Sr2VO4F (C2/c) was studied in r2SCAN, where its magnetic moment per atom equals 0.0 μB per atom. Ca2SnS4 (I-42m) was studied in r²SCAN+rVV10, where its theoretical density equals 3.09 g/cm^3, its formation energy ΔE_cp relative to the most competing phases equals 161 meV per atom and its cohesive energy (E_coh) equals 4.37 eV/atom. Measurements on Ca2SnS4 (orthorhombic, Pnma) find a density of 2.9256 g/cm³ (calculated from X-ray cell). Within r²SCAN+DMFT at 600 K, paramagnetic, K2SrTc2O5F2 (I4/mmm) (double counting: following, kelvin: 600) is found to have a maximum single-axis long-lived local moment of the paramagnetic phase from DMFT of 2.49 μ_B and a largest instantaneous local magnetic moment along one axis from DMFT of 2.73 μ_B. Within r2SCAN, B3C3N2 (P-4m2) is found to have a cell volume per atom of 6 Å³ per atom. The (20-21) facet of Zr3N (P6322) was studied in r2SCAN, where its electron work function equals 3.0 eV. Within HSE06, Al2Ge2O7 (P2/m) is found to have a calculated direct band gap of 4.51 eV. Within r²SCAN+DMFT at 600 K with a fixed double counting, CoPd2Au6Zn9 (P-31m) (double counting: fixed, bands: r2scan, kelvin: 600) is found to have a magnetic-ion contribution to the states at the poorer edge of the DMFT gap (0 if there is no gap or a wide band sets it) of 0.00 %. Within r2SCAN, BaZrSe3 (Pnma) is found to have a cell volume per atom of 29 Å³ per atom. Within r²SCAN+U, Fe3Mo2O9 (P21) is found to have a modulus of rigidity of 39 GPa and an E-modulus of 108 GPa. Mg5N2Te2 (P4/mmm) was studied in r²SCAN+rVV10, where its magnetic moment per atom equals 0.0 μB per atom. LiTl2CuSiTe4 (Ima2) was studied in HSE06 with spin-orbit coupling, where its minimum direct gap minus fundamental gap from HSE06 with spin-orbit coupling equals 0.37 eV and its E_g(HSE06) − E_g(HSE06+SOC) equals 0.24 eV. Within r2SCAN, BaZn4O5 (Amm2) is found to have a cell volume per atom of 13 Å³ per atom. Within r²SCAN+rVV10, Ni2Sc2Te5 (P-1) is found to have a cell volume per atom of 26 Å³ per atom. Cu2Ni3S4 (P321) was studied in r²SCAN+rVV10, where its magnetic moment per atom equals 0.0 μB per atom. Ti2Zn3Sn (Cmmm) was studied in r2SCAN, where its cell volume per atom equals 16 Å³ per atom. Within r2SCAN, SrCa2In2N4 (Cm) is found to have a ΔE_f of -0.6 eV/atom. AuSn2 (Fm-3m) was studied in the learned potential PET-MAD, at its own relaxed structure and not DFT's, where its equilibrium volume predicted by a machine-learned interatomic potential equals 25.54 Å³ per atom, its E_f (MLIP energies, MLIP-relaxed geometries) equals -0.066 eV/atom and its MLIP energy above competing phases (MLIP-relaxed structures) equals 25 meV per atom. When AuSn2 (Pbca) is measured, the formation enthalpy is -10.14 kcal/mol, or -0.1466 eV/atom (298.15 K). When AuSn2 (Pbca) is measured, the volume is 23.88 Å³/atom (diffraction). CrVWO6 (P-421m) was studied in r²SCAN+U, where its ΔE_f equals -2.4 eV/atom. Ba2SrSc2O6 (I4/mmm) was studied in r2SCAN, where its cell volume per atom equals 16 Å³ per atom. NiPd6Hg5 (P4/mmm) (double counting: fixed, bands: r2scan, kelvin: 600) was studied in r²SCAN+DMFT at 600 K with a fixed double counting, paramagnetic, where its paramagnetic DMFT band gap equals 0.0 eV, its maximum single-axis long-lived local moment of the paramagnetic phase from DMFT equals 0.69 μ_B and its largest instantaneous local magnetic moment along one axis from DMFT equals 1.02 μ_B. Within r2SCAN, Ca2Ag2SiO5 (C2) is found to have a magnetic moment per atom of 0.0 μB per atom. Within r²SCAN+rVV10, Nb2Te5 (Cmcm) is found to have a theoretical density of 6.81 g/cm^3, a formation energy ΔE_cp relative to the most competing phases of 174 meV per atom, a cohesive energy (E_coh) of 4.04 eV/atom and a density of states at the Fermi level of 0.53 per eV per atom. Within PET-MAD, harmonic, on a structure that the potential relaxed and DFT didn't, SrLaCuN2 (Cmcm) is found to have a minimum optical mode frequency at Γ from a machine-learning force field (MLFF, imaginary modes negative) of 87 cm⁻¹, a highest zone-centre mode wavenumber from an ML force field neglecting LO/TO splitting of 616 cm⁻¹, a lowest vibrational wavenumber among modes that double the unit cell (machine-learned force field, negative when imaginary) of 38 cm⁻¹, a largest imaginary phonon frequency from a machine-learning potential (given as negative, 0 if none) of 0 cm⁻¹, a phonon ω_max (MLIP) of 638 cm⁻¹ and a first moment of the normalised phonon DOS from a machine-learned potential of 238 cm⁻¹. Within r2SCAN, GdO (P4/mmm) is found to have a theoretical density of 6.78 g/cm^3, a cohesive energy (E_coh) of 6.29 eV/atom and a density of states at the Fermi level of 0.241 per eV per atom.